Simulation summary

With r²SCAN+SOC, we obtain for the (110) surface plane of Ca5RhPd4 (P4/mmm) (d_slab = 7.4 Å) (remark: doubtful) a N(E) within ~0.2 eV of EF of 0.383 states/eV per atom. Calculations on scheelite-type calcium molybdenum oxide with PET-OMat-S (machine-learned potential) yield a VRH shear modulus G of 31.93 GPa, a VRH-averaged elastic modulus E of 83.57 GPa, an elastic tensor component C11 of 125.7 GPa, an elastic tensor component C12 of 55.84 GPa, an elastic tensor component C13 of 46.07 GPa and an elastic tensor component C33 of 110.8 GPa. When CaMoO4 (I41/a) is measured, the shear modulus is 40 GPa, the Young's modulus is 103 GPa, the C11 is 143.92 GPa (single crystal), the C12 is 64.8 GPa (single crystal, 293 K), the C13 is 47 GPa (powellite, single crystal, 298 K) and the C33 is 126 GPa (single crystal, 293 K). With HLE17, we obtain for LuPd2Si2 (I4/mmm) a N(E) within ~0.4 eV of EF of 0.406 states/eV per atom. Calculations on the (110) surface plane of Hf4CN3 (P4/mmm) (d_slab = 9.1 Å) with SevenNet-0 (machine-learned potential) yield an E_surf of 1.20 J m-2. With DFT (PBEsol), we obtain for wurtzite gallium monophosphide a calculated widest DOS gap near the Fermi level EF of 1.299 eV and a calculated HOMO-LUMO gap of 1.299 eV. Measurements on GaP (wurtzite, P63mc) find a band gap of 2.13 eV (nanostructure, 4 K). With MACE-MPA-0 (machine-learned potential), we obtain for A15 Ta3Sn an atomic volume of 18.6 A^3/atom. In experiments on it, the volume is 18.36 Å³/atom (diffraction). Calculations on a Se atom occupying a Te lattice site (4-fold site) in Sc3Te4 (P-1) (1 of 20 replaced) with r2SCAN meta-GGA yield a substitution energy E_sub of -0.77 eV. Calculations on a neutral vacant O site (site 1 of 3) in BaRuCoO5 (C2/c) (supercell size: 32 atoms) with HSE06 hybrid DFT (remark: doubtful) yield a calculated widest DOS gap near the Fermi level EF of 1.175 eV, a calculated HOMO-LUMO gap of 1.175 eV, a net spin magnetisation per cell of 4 Bohr magnetons and a highest spin magnetic moment among all atomic sites of 2.951 Bohr magnetons. Calculations on Au substituting for W in hP12-WB2 (P63/mmc) (1 in 16) with HSE06 hybrid DFT yield a N(E) within ~0.4 eV of EF of 0.208 states/eV per atom. With DFT-LDA, we obtain for the (100) surface of BaSrSi (Pnma) (4.2 Å film) a CBM depth below vacuum of 0.89 eV. With r2SCAN meta-GGA, we obtain for a neutral vacant Y site (next to 4 Se and 2 Te) in YAgSeTe (Cmm2) (supercell size: 32 atoms) a mean radial shift ⟨Δr⟩ of the defect's first neighbours (negative if inward) of 0.070 Å and a largest displacement of a host atom of 0.248 Å. With SG4, we obtain for Ta4Mo2ZnGa3 (Amm2) a heat of formation of -0.20 eV/atom. With r²SCAN+rVV10, we obtain for the (010) surface plane of Ni5As2 (Ibam) (d_slab = 11.2 Å) a N(E) within ~0.2 eV of EF of 0.631 states/eV per atom. With PBEsol+DMFT, we obtain for a neutral Al vacancy (next to 10 Al and 2 Cr) in CrAl7 (Fm-3m) (32-atom cell) a largest screened d-shell local moment in the paramagnetic phase of 3.143 Bohr magnetons and a largest equal-time local magnetic moment of any d shell of 3.466 Bohr magnetons. With DFT (PBEsol), we obtain for the (10-10) surface plane of NiPbF6 (R-3) (d_slab = 4.5 Å) a total magnetic moment per atom of 0.25 μB per atom. With DFT (PBEsol), we obtain for a neutral H interstitial in Zr7C2N5 (P-1) (28-atom cell) a N(E) within ~0.4 eV of EF of 0.285 states/eV per atom. Calculations on Cd2Hg4Zn6Te3Se9 (Fmm2) with r2SCAN meta-GGA yield a heat of formation of -0.55 eV/atom. Calculations on As substituting for In in InTe (Fm-3m) (12.5% As) with DFT (PBEsol) yield a lattice parameter a of 6.124 Å, a ⟨dNN⟩ (dopant site, 6-fold coordination) of 2.985 Å and a relative change in volume per atom of -1.587 %. Calculations on a neutral vacant Ir site (site 3 of 3) in Ir5Rh3 (Cmmm) (32-atom simulation cell, Ir-rich chemical potentials) with SevenNet-0 (machine-learned potential) yield a formation energy E_f of 1.51 eV. Calculations on a N atom occupying an O lattice site (site 1 of 3) in Mn3TeO8 (C2/m) (6.25% N substitution) with r2SCAN meta-GGA (remark: not the ground state) yield a N(E) within ~0.4 eV of EF of 0.137 states/eV per atom, a spin polarisation near the Fermi level of 94.83 %, a net spin magnetisation per cell of 21 Bohr magnetons and a highest spin magnetic moment among all atomic sites of 3.365 Bohr magnetons. Calculations on MgAg2GeSe4 (I-4) with r2SCAN meta-GGA yield a calculated min. direct gap of 0.998 eV. Calculations on a Si atom occupying an In lattice site (4-fold site) in MgSnIn4S8 (R3m) (1 of 8 replaced) with r2SCAN meta-GGA yield a lattice parameter a of 7.769 Å, a unit-cell parameter c of 18.85 Å, a ⟨dNN⟩ (dopant site, 4-fold coordination) of 2.162 Å and a relative change in volume per atom of -1.133 %. Calculations on ordered Bi2Se0.5Te2.5 (Imm2) with DFT (PBEsol) yield a heat of formation of -0.09 eV/atom. With DFT (PBEsol), we obtain for wurtzite LiBr (P63mc) a lattice parameter a of 4.138 Å, a unit-cell parameter c of 6.609 Å, a ρ_calc of 2.943 g/cc, an average nearest-neighbour interatomic distance of 2.514 Å and a shortest interatomic contact of 2.514 Å. When LiBr (rock-salt, Fm-3m) is measured, the density is 3.46 g/cm³.